First-principles data

[PBEsol] chalcopyrite CuGaSe2 in I-42d, at 2 GPa (remark: without LO-TO splitting): highest zone-center phonon = 254 cm⁻¹; vs observed: CuGaSe2 (I-42d) at ambient pressure: highest zone-centre phonon = 257 cm⁻¹ (polarised infrared reflectivity)
[PET-MAD-S 1.6 (machine-learned potential)] Zn3STe2 in Imm2, #44: shear modulus (Hill average) = 27.03 GPa, Young's modulus (Hill average) = 69.40 GPa, Poisson's ratio (Hill average) = 0.284, longitudinal speed of sound in a polycrystal = 4.111 km/s, transverse speed of sound in a polycrystal = 2.258 km/s, elastic Debye temperature = 255.5 K